Simulation summary

tetragonal TlAlSe₂ (thallium aluminum selenide) (space group I4/mcm), in the TlGaSe₂ lattice by GW (G0W0@PBE) -> calculated band gap 0.97 eV
trigonal LaYO₃ (lanthanum yttrium oxide) (space group P3m1) by HSE06 hybrid DFT -> calculated band gap 5.55 eV
rhombohedral AgCuAl₂ intermetallic (space group R3m) by DFT (PBEsol) -> calculated band gap 0.00 eV
rhombohedral WMoC₂ (tungsten molybdenum carbide) (space group R3̄m), in the TaMoC₂ lattice by SCAN -> calculated band gap 0.00 eV [measured: unstrained WMoC2 (hexagonal, P-6m2): band gap 0 eV (a metal, no gap)]
cubic CoGe (cobalt germanide) (space group Pm3̄m) by DFT (PBE) -> calculated band gap 0.00 eV [measured: CoGe (P213): band gap 0 eV (metallic, no gap)]
In3Al3P2As4 (space group Cm), +1.6% biaxial strain in the (010) plane by HSE06@PBE -> calculated band gap 1.34 eV
orthorhombic Ga₃NPAs (space group Imm2) by HSE06 hybrid DFT -> calculated band gap 0.52 eV
Sc2HgS2Te2 (space group R3m) by DFT-LDA -> calculated band gap 0.23 eV